How well do first-principles methods describe cubic GeV4S8?

### Highest zone-center phonon (calculated without LO-TO splitting)
| source | value | notes |
|---|---|---|
| r2SCAN | 432 cm⁻¹ | calculated |
| r²SCAN+U | 415 cm⁻¹ | calculated |
| measured | 454.9 cm⁻¹ | cubic lacunar spinel, single crystal, 100 K, infrared reflectivity |

### Electronic dielectric constant
| source | value | notes |
|---|---|---|
| r²SCAN+U and PBEsol+U | 12.3 | calculated |
| r²SCAN shifted to the HSE06 gap | 11.5 | calculated |
| measured | 12.6 | cubic lacunar spinel, single crystal, 100 K, infrared reflectivity |

### Static dielectric constant
| source | value | notes |
|---|---|---|
| r²SCAN+U and PBEsol+U | 14.3 | calculated |
| measured | 13.2 | lacunar spinel, far-infrared spectroscopy |

### Band gap
| source | value | notes |
|---|---|---|
| r2SCAN | 0.14 eV | calculated |
| PBE | 0.00 eV | calculated |
| RPBE | 0.00 eV | calculated |
| HSEsol | 0.98 eV | calculated |
| r²SCAN+rVV10 | 0.11 eV | calculated |
| PW91 | 0.00 eV | calculated |
| HSE06 | 1.03 eV | calculated |
| measured | 0.35 eV | cubic lacunar spinel, single crystal, 300 K, infrared reflectivity |
| measured | 0.3 eV | single crystal, dc resistivity |